Computed values

AuAg2AsCl6 (space group #225) by PET-MAD-S 1.6 (machine-learned potential) (remark: without LO-TO splitting) -> top optical phonon 313 cm-1
Hf3ZrO8 (space group Pmm2) by DFT-PBE -> energy of formation -3.49 eV/atom
KLiSnN2 (space group P-4m2), -1% biaxial strain in the (100) plane by GW (G0W0@PBEsol) -> calculated smallest direct gap 1.450 eV
zirconium silicon sulfide (space group #129), +1.6% uniaxial strain along [100] by AM05 (remark: without LO-TO splitting) -> top optical phonon 369 cm-1; vs observed: unstrained ZrSiS (tetragonal PbFCl-type, P4/nmm): highest zone-centre phonon 347 cm⁻¹ (single crystal, 300 K, Raman spectroscopy)
germanium carbide (space group #156) by SevenNet-l3i5+D3(BJ) (machine-learned potential) -> volume 11.9 Å³/atom
indium monotelluride (space group #12) by PBE+D3(BJ) -> density 6.592 g/cm³, mean distance to the nearest neighbour 2.880 Å, lattice constant a 12.38 Å, lattice constant b 4.455 Å, lattice constant c 4.718 Å, β of the conventional cell 110.1 °; vs observed: InTe (tetragonal, I4/mcm): density 6.29 g/cm³
BiGe2SbS5, free-standing 2D crystal by DFT-r2SCAN -> mean distance to the nearest neighbour 2.700 Å, height between the outermost atoms 12.80 Å, lattice constant a 3.903 Å, mean distance from the Bi site to its 6 nearest neighbours 2.840 Å
Zr3Hf2O10 (space group #139), +0.75% biaxial strain in the (001) plane by DFT-PBE -> mean electron mass 0.93 m_e
Sn2GeSi3N8 (space group #5), +0.8% biaxial strain in the (001) plane by DFT-PBE -> mean electron mass 0.26 m_e
SnPbSc2O6 (space group #123) by DFT (LDA) (remark: doubtful: it includes the strain energy of another functional's geometry) -> energy of formation -1.46 eV/atom
Pb3Hg3Zn2Se8 (space group Cmm2) by DFT (LDA) (remark: doubtful) -> mean electron mass 0.26 m_e
TlGeI3 (space group #160) by PET-OMat-S (machine-learned potential) -> energy of formation -0.56 eV/atom
YScIn2N4 (space group Pmmm), +3% uniaxial strain along [001] by DFT-PBEsol -> calculated band gap 0.00 eV
InCuAgRh (space group #47) by AM05 -> volume 15.2 Å³/atom
PbMgLi2 (space group #194), +1.2% biaxial strain in the (10-10) plane by DFT-r2SCAN -> energy relative to the unstrained cell 1.254 meV/atom, mean in-plane stress, positive in tension 0.716 GPa
CdLaGe (space group #187) by DFT-PBEsol -> volume 25.5 Å³/atom
Ti3SrBa2O9 (space group #38) by DFT-PBE -> lattice constant a 3.964 Å, lattice constant b 17.12 Å, lattice constant c 5.752 Å, density 5.529 g/cm³, mean distance to the nearest neighbour 2.062 Å
orthorhombic lanthanum indate by HSE06@PBE -> calculated smallest direct gap 4.041 eV
vulcanite CuTe (space group Pmmn) by r2SCAN+D3(BJ) -> volume 22.4 Å³/atom; vs observed: volume 21.37 Å³/atom (diffraction)
B4 zinc(II) oxide by PBE+D3(BJ) -> bulk modulus 136 GPa; vs observed: bulk modulus 143.5 GPa (zincite, single crystal, 298 K, adiabatic)
CuPt-ordered AlGaAs2, +1.5% uniaxial strain along [1-100] by PBE+D3(BJ) -> calculated smallest direct gap 0.752 eV
MoSSe, free-standing 2D crystal by DFT-HSE06 (remark: doubtful) -> ionization energy 5.69 eV
Sn4Ni3 (space group #12) by MACE-MPA-0 (machine-learned potential) -> volume 18.3 Å³/atom; vs observed: volume 17.86 Å³/atom (diffraction)
ZrNi3 (space group Pm-3m) by DFT (LDA) -> energy of formation -0.47 eV/atom